Calculated properties

Crystal; Symmetry; Case; Theory; Lattice thermal conductivity along c at 300 K by the Boltzmann equation in HSE06 [W/(m K)]; experiment
Be2PbGeAs4; I-4, tetragonal; temperature: 300; HSE; 18.74; -
Mg2Sn3O8; P6_3mc, hexagonal; temperature: 300; HSE; 6.67; -
sanmartinite (zinc tungsten oxide); -; temperature: 300; HSE; 5.44; thermal conductivity = 4.54 W/(m K) (along c, 300 K, steady-state longitudinal heat flow)
Ag2HgSnTe4; I-4; temperature: 300; HSE; 1.11; -
CuCdAlTe3; C222, orthorhombic; temperature: 300; HSE; 4.64; -
defect chalcopyrite zinc gallium telluride; -; temperature: 300; HSE; 6.00; -
Ca5Al2Sb6; Pbam, orthorhombic; temperature: 300; HSE; 2.43; thermal conductivity = 1.5 W/(m K) (polycrystal, 305 K, less the electrons' part)
CdAl4Sb4S; R3m, rhombohedral; temperature: 300; HSE; 7.97; -
Ba4Ag2O7; P2_1/c, monoclinic; temperature: 300; HSE; 1.33; -
In5P3Te3; Pc; temperature: 300; HSE; 3.70; -
β-niobium(V) oxynitride; -; temperature: 300; HSE; 20.23; -
trigonal trimagnesium diarsenide; -; temperature: 300; HSE; 2.10; -